formula, symmetry, system, expt., theory, calculated direct band gap [eV]
TlCu3Se2, C2/m, "(110) surface, 11.1 Å film", -, GGA-PBEsol, 0.648
CdZnS2, Pmc21, "(110) surface plane, 6.8 Å film", -, HSE, 2.951
Rb2PdSe2, Immm, "(100) surface plane, 7.6 Å film", -, HSE, 1.209
rutile MgF2, P42/mnm, -, band gap = 12.2 eV, TM, 6.926
Ag2BiSbSe4, Imma, "(110) surface plane, 14.3 Å film", -, SG4, 0.651
Cu2HfS3, P21/m, "(010) surface plane, 9.1 Å film", -, HISS, 1.507
CaZrV2O8, I-4m2, -, -, r2SCAN+D3(BJ)-ATM, 2.903
HfZrPtSe6, Cm, "2D sheet, 1 layer", -, HSE, 1.312
Cs2TlVSe4, I-42m, "(100) surface plane, 12.7 Å film", -, HSE, 2.227
HfGeO4, I41/amd, "(100) surface plane, 10.0 Å film", -, TASK, 5.190
alpha-CsReO4, I41/amd, -, -, r2SCAN+rVV10, 4.591
Mg2C3, C2/m, "(100) surface, 9.3 Å film", -, N12-SX, 1.859
SrTeO4, P2/c, -, -, BEEF-vdW, 1.699
chalcopyrite BeGeN2, -, "(110) surface plane, 4.4 Å film", "bulk BeGeN2 (Pmc21): band gap = 4.9 eV (powder, diffuse reflectance)", r²SCAN, 1.439
La2Pd2O5, P42/m, "(101) surface, 8.5 Å film", -, HSE, 2.142
BeHg2Te3, Cmc21, "(100) surface plane, 6.5 Å film", -, HSE, 2.056